Computed values

## UAu2Sn [R-3m], Cu substituting for Au, sublattice concentration 1/16
PBEsol results
lattice constant a: 4.896 Å
lattice constant c: 11.95 Å
mean distance from the doped site to its 8 nearest neighbours: 2.943 Å
change in volume per atom: -0.831 %

## zirconium triselenide (ZrSe3) [P21/m]
HSE06+D3 results
lattice constant a: 5.401 Å
lattice constant b: 3.747 Å
lattice constant c: 9.649 Å
density: 5.625 g/cm³
mean distance to the nearest neighbour: 2.527 Å
mean distance from Zr to its 8 nearest neighbours: 2.767 Å
measured: a = 5.415, b = 3.753, c = 9.473 Å (295 K, powder X-ray diffraction, on the paper's own axes)

## Ti2Pt2NiCuAl2 [P-4m2], Zn substituting for Cu, sublattice concentration 1/4
r2SCAN results
lattice constant a: 4.319 Å
lattice constant c: 6.076 Å
mean distance from the doped site to its 8 nearest neighbours: 2.685 Å
change in volume per atom: 0.479 %

## FeCo7 [Fm-3m]
PBEsol results
lattice constant a: 6.960 Å

## stannite-type copper zinc germanium selenide, Hf substituting for Zn, sublattice concentration 1/4
r2SCAN results
lattice constant a: 5.653 Å
lattice constant c: 11.23 Å
mean distance from the doped site to its 4 nearest neighbours: 2.523 Å
change in volume per atom: 2.991 %

## ZrMnRh2 [P4/mmm]
r2SCAN results
remark: not the ground state
lattice constant a: 4.313 Å
lattice constant c: 3.395 Å

## Sc8C2N3 [C2/m]
r2SCAN results
lattice constant a: 11.29 Å
lattice constant b: 6.529 Å
lattice constant c: 5.633 Å
density: 3.606 g/cm³
mean distance to the nearest neighbour: 2.231 Å
β of the conventional cell: 109.2 °

## W3Mo2Ge2Si8 [C2/m]
r2SCAN results
lattice constant a: 7.883 Å
lattice constant b: 4.571 Å
lattice constant c: 12.08 Å